Computed values

We ran PET-MAD-S 1.6 (machine-learned potential) on GaB2P3 [I-4m2] and found that its formation enthalpy is -0.33 eV per atom. When Pb2Ni3S2 [R-3m, #166] is calculated with DFT (PBEsol), the formation enthalpy is -0.38 eV per atom. When α-beryllium sulfate is calculated with DFT (r2SCAN), the formation enthalpy is -2.03 eV per atom. Experiment gives it a formation enthalpy of -1201 kJ/mol (powder, 298.15 K, evaluated thermochemical table). When ZrVC [R3m] is calculated with DFT (PBE), the formation enthalpy is -0.47 eV per atom.